First-principles data

At the PET-OMAD-S (machine-learned potential) level, AlCuIrTa in F-43m, #216 shows a lowest zone-centre optic mode frequency (negative when imaginary) of 79.28 cm-1.

According to SevenNet-0 (machine-learned potential), Nb2W3Ta4 in P-3m1 has a lowest zone-centre optic mode frequency (negative when imaginary) of 53.45 cm-1.

At the DFT (PBEsol) level, Zn$_3$Ca$_2$SrBa$_6$ in Cmm2, #35 (biaxial ε$_∥$ = +1.5%, (001) plane) shows a lowest zone-centre optic mode frequency (negative when imaginary) of 35.94 cm-1.

According to DFT (PBEsol), B$_3$PAsSb in P3m1, #156 has a lowest zone-centre optic mode frequency (negative when imaginary) of 101.4 cm-1, a relative permittivity ε$_r$ (electronic contribution, averaged over directions) of 10.35, an orientation-averaged phonon thermal conductivity at 300 K of 189.9 W/mK, a lattice contribution to the thermal conductivity normal to the c axis at 300 K of 232.8 W/mK, a lattice thermal conductivity parallel to c (300 K) of 104.2 W/mK and an isotopically pure lattice thermal conductivity κ$_{pure}$ at 300 K, averaged over x, y and z of 220.3 W/mK.

At the MACE-MPA-0 (machine-learned potential) level, Sn$_3$InAu$_2$ in P-4m2, #115 shows a lowest zone-centre optic mode frequency (negative when imaginary) of 40.13 cm-1.

At the GFN1-xTB (tight binding) level, Pb5Se4Te in R-3m (+2% biaxial strain in the (0001) plane) shows a lowest zone-centre optic mode frequency (negative when imaginary) of -75.24 cm-1.

According to hybrid DFT (HSE06), Ti2AlCu in P4/mmm (remark: doubtful: a missing or small moment may come from starting with too little spin, or none) has a lowest zone-centre optic mode frequency (negative when imaginary) of 137.6 cm-1.

At the DFT (PBEsol) level, Cu$_3$SbS$_4$ in P-43m, #215 shows a lowest zone-centre optic mode frequency (negative when imaginary) of 73.60 cm-1.

At the PET-MAD-S 1.6 (machine-learned potential) level, VZr$_3$N$_2$ in Amm2, #38 shows a lowest zone-centre optic mode frequency (negative when imaginary) of -45.80 cm-1.

According to MACE-MPA-0 (machine-learned potential), In$_2$Ga$_2$TeS$_3$Se$_2$ in P1, #1 has a lowest zone-centre optic mode frequency (negative when imaginary) of 44.89 cm-1.

According to hybrid DFT (HSE06), SnNaAs in P3m1, #156 has a lowest zone-centre optic mode frequency (negative when imaginary) of 91.20 cm-1.

According to MACE-MPA-0 (machine-learned potential), rock-salt InTe (under biaxial strain of +2.4% in the (111) plane, other dimensions fixed) has a lowest zone-centre optic mode frequency (negative when imaginary) of 51.72 cm-1.

At the DFT (r2SCAN) level, Rb$_4$HClBr$_2$ in P2/m, #10 shows a lowest zone-centre optic mode frequency (negative when imaginary) of 35.32 cm-1, a relative permittivity ε$_r$ (electronic contribution, averaged over directions) of 2.417 and a directionally averaged long-wavelength refractive index of 1.555.

At the hybrid DFT (HSE06) level, AlZnSc$_2$ in P4/mmm, #123 shows a lowest zone-centre optic mode frequency (negative when imaginary) of 154.1 cm-1.

According to DFT (LDA), rock-salt GaN in Fm-3m (-1% biaxial strain in the (111) plane) has a lowest zone-centre optic mode frequency (negative when imaginary) of 264.3 cm-1.

According to DFT (r2SCAN), CdTlSbCl$_6$ in P312, #149 has a lowest zone-centre optic mode frequency (negative when imaginary) of 14.37 cm-1, a relative permittivity ε$_r$ (electronic contribution, averaged over directions) of 3.524, a directionally averaged long-wavelength refractive index of 1.877 and a birefringence (n$_e$ − n$_o$) of -0.081.

According to PET-OMAD-S (machine-learned potential), Pt$_2$Ta in Immm, #71 has a lowest zone-centre optic mode frequency (negative when imaginary) of 105.3 cm-1.

At the DFT (LDA) level, Rh$_3$ZrB in Pm-3m, #221 shows a lowest zone-centre optic mode frequency (negative when imaginary) of 125.4 cm-1.

According to hybrid DFT (HSE06), Mn2Ge in P63/mmc (+0.5% biaxial strain in the (0001) plane) (remark: doubtful) has a lowest zone-centre optic mode frequency (negative when imaginary) of 68.85 cm-1.

According to r2SCAN+D3(BJ), Br$_2$ICl in C2/m, #12 (biaxial ε$_∥$ = -1.5%, (001) plane) has a lowest zone-centre optic mode frequency (negative when imaginary) of 35.45 cm-1.

At the DFT (r2SCAN) level, wolframite-type MgWO4 in P2/c (+2.25% shear strain between [100] and [010]) shows a lowest zone-centre optic mode frequency (negative when imaginary) of 98.43 cm-1, a relative permittivity ε$_r$ (electronic contribution, averaged over directions) of 4.096 and a directionally averaged long-wavelength refractive index of 2.024. In experiments on unstrained MgWO4 (P2/c), the refractive index is 2.016 (at 1064 nm, middle principal value, prisms).

At the GAM level, Cd2HgZnSe4 in P-4m2 shows a lowest zone-centre optic mode frequency (negative when imaginary) of 23.01 cm-1.

According to rVV10, W2MoS6 in Cm (+1.2% biaxial strain in the (001) plane) has a lowest zone-centre optic mode frequency (negative when imaginary) of 104.8 cm-1.

At the PBEsol+D3(BJ) level, Cu$_2$GeS$_2$Te in Imm2, #44 (+2% strain applied along the [010] axis) shows a lowest zone-centre optic mode frequency (negative when imaginary) of 55.52 cm-1.